First-principles data

1. Pu (space group Fddd): MACE-MPA-0 (machine-learned potential) (remark: without LO-TO splitting) highest-frequency Γ mode without LO–TO splitting 160 cm^-1
2. PbSnO3 (space group C2/m), -0.75% biaxial strain in the (001) plane: r2SCAN+rVV10 E(ε) − E(0) 1.369 meV atom⁻¹, mean in-plane normal stress in the tension-positive convention -1.718 GPa
3. mitrofanovite Pt3Te4 (space group R-3m): SOGGA DOS near E_F (about ±0.2 eV) 0.315 states/eV per atom
4. Ni₇Au₂ (space group P-62m): MACE-MPA-0 (machine-learned potential) (remark: without LO-TO splitting) highest-frequency Γ mode without LO–TO splitting 274 cm^-1
5. FeAu (space group P4/mmm): GAM formation enthalpy 0.21 eV atom⁻¹
6. CoSn2 (space group I4/mcm), -1.5% uniaxial strain along [001]: MACE-MPA-0 (machine-learned potential) cell volume per atom 18.4 A^3/atom; vs experiment: unstrained CoSn2 (I4/mcm): volume = 18.42 Å³/atom (diffraction)
7. VMo3S7Te (space group P3m1), on the lattice of TaMo3S7Te: BEEF-vdW total magnetic moment per atom 0.07 μB/atom
8. CrVAl (space group I4mm): MACE-MPA-0 (machine-learned potential) bulk modulus B_0 160 GPa